Calculated properties

At the r2SCAN0 level, BeSiF6 (R-3) shows a ΔH_f of -3.44 eV per atom.
According to DFT (r2SCAN), orthorhombic lithium aluminum disulfide (LiAlS2) (Pna21) has a mass density of 2.05 g/cm3, an energy relative to competing phases of -89 meV per atom and a cohesive energy per atom of 4.24 eV per atom.
At the DFT (PBE) level, triclinic Ca2Hf5O12 (P-1) shows a theoretical energy band gap of 4.07 eV.
At the r2SCAN+U level, Mn2(CO3)(SO3) (Pmc21) shows a theoretical energy band gap of 4.15 eV.
According to DFT (PBE), K3BO3 (Cmcm) has a theoretical smallest direct gap of 2.28 eV.
At the DFT (r2SCAN) level, Os8Al9 (I4/mmm) shows a net magnetization of 0.00 μ_B/atom.
According to r2SCAN+rVV10, orthorhombic RbMn4AsSe3 (Amm2) has a maximum magnetic moment on an individual atom of 4.00 μB, a μ_0M_s of 0.00 T and an E(lowest non-FM order) − E(FM) of -446 meV per magnetic atom.
According to PBEsol+U+V (U and V by linear response), rhombohedral cobalt(II) titanate (CoTiO3) (R3c) (element: Co) has a largest magnetic moment on any atom calculated with PBEsol+U+V of 2.58 μB.
According to r2SCAN+U, RaCrO4 (I41/amd) has a net magnetization of 0.00 μ_B/atom.
According to DFT (r2SCAN), orthorhombic V2SiS4 (Pmna) has a ΔH_f of -0.94 eV per atom.
According to r2SCANh, tetragonal MgAl2SnP4 (I-4) has a theoretical smallest direct gap of 2.33 eV, a mass density of 2.97 g/cm3 and an energy relative to competing phases of 13 meV per atom.
According to DFT (PBE), orthorhombic K2AuAs (Cmcm) has a net magnetization of 0.00 μ_B/atom.
At the PBEsol+DMFT at 600 K with a fixed double counting level, antiperovskite Co3PdN (double counting: fixed, kelvin: 600) shows a magnetic-ion contribution to the states at the poorer edge of the DMFT gap (0 if there is no gap or a wide band sets it) of 0.0 % and a DMFT average long-lived local moment per Co atom of 1.0 μB.
According to r2SCAN+U+rVV10, HgMnWBr7 (C2) has a ΔH_f of -0.75 eV per atom.
At the DFT (PBEsol) level, A15 Zr3Sn (Pm-3n) shows an atomic volume of 21.5 Å³/atom. Measurements on it find a volume of 22.31 Å³/atom (diffraction).
At the r2SCAN+rVV10 level, hexagonal Fe3VS4 (P63mc) shows a net magnetization of 0.00 μ_B/atom.
According to DFT (r2SCAN), tetragonal Ba2CdSi2O7 (P-421m) has a mass density of 4.74 g/cm3, an energy relative to competing phases of -13 meV per atom and a cohesive energy per atom of 5.79 eV per atom.
According to r2SCAN+U, tetragonal MnFe2O3 (P-4m2) has a net magnetization of 0.00 μ_B/atom.
At the DFT (r2SCAN) level, monoclinic LuCo2InO6 (P21/m) (ISPIN = 1) shows a mass density of 8.49 g/cm3 and a cohesive energy per atom of 5.37 eV per atom.
At the hybrid DFT (HSE06) level, InTa7O19 (P-6c2) shows a theoretical smallest direct gap of 3.70 eV, a theoretical E_g (with SOC) of 3.61 eV, a mass density of 8.47 g/cm3 and an energy relative to competing phases of 34 meV per atom.
According to DFT (r2SCAN), tetragonal Lu12Ni2Sn3 (I4/mmm) has a mass density of 9.98 g/cm3, an energy relative to competing phases of 54 meV per atom, a cohesive energy per atom of 4.59 eV per atom and a D(E_F) of 0.49 per eV per atom.
At the DFT (r2SCAN) level, orthorhombic Ta4O5 (Cmmm) shows a net magnetization of 0.00 μ_B/atom.
According to DFT (r2SCAN), CsCl-type YIn has an atomic volume of 26.4 Å³/atom. In the lab, YIn (Pm-3m) shows a volume of 27.65 Å³/atom (diffraction).
According to DFT (PBEsol), Ta2VPt (Ama2) has an atomic volume of 15.8 Å³/atom.
At the DFT (r2SCAN) level, tetragonal CaMnGa2Ge (P4/nmm) shows a net magnetization of 0.00 μ_B/atom.
According to DFT (r2SCAN), trigonal LiTi2S4 (P-3m1) has a net magnetization of 0.07 μ_B/atom.
At the DFT (r2SCAN) level, monoclinic Li2HfV2O5 (C2/c) shows a ΔH_f of -2.70 eV per atom.
According to DFT (r2SCAN), Ti2MoTc (Fm-3m) has a mass density of 7.92 g/cm3, a cohesive energy per atom of 5.57 eV per atom and a D(E_F) of 1.379 per eV per atom.
According to DFT (r2SCAN), monoclinic Na2MnS3 (C2/m) has a mass density of 2.90 g/cm3, an energy relative to competing phases of 3 meV per atom and a cohesive energy per atom of 3.46 eV per atom.
According to hybrid DFT (HSE06), monoclinic BeGeN2 (Cm) has a theoretical smallest direct gap of 4.66 eV, a mass density of 4.97 g/cm3 and an energy relative to competing phases of 43 meV per atom. Experimentally, BeGeN2 (Pmc21) has a band gap of 4.9 eV (powder, diffuse reflectance).
According to the RPA on the volume (on PBEsol's orbitals), rhombohedral ordered Mg0.8Cd0.2S (R-3m) has a RPA equilibrium volume of 17.91 Å³/atom.
According to hybrid DFT (HSE06), orthorhombic Rb3TaS4 (Pnma) has a theoretical energy band gap of 3.85 eV.